compound, space group, case, functional, result, measured
fcc Co, -, spins ferromagnetic, PBE, net spin moment 1.68 μB/atom, "Co (fcc, Fm-3m): saturation moment per atom = 1.7 μB (approximate value)"
Sr2MgWO6, Fm-3m, at 2 GPa, r2SCAN, calculated minimum direct energy gap 3.167 eV, "Sr2MgWO6 (I4/m) at ambient pressure: optical gap = 3.6 eV (at room temperature, from the onset of optical absorption)"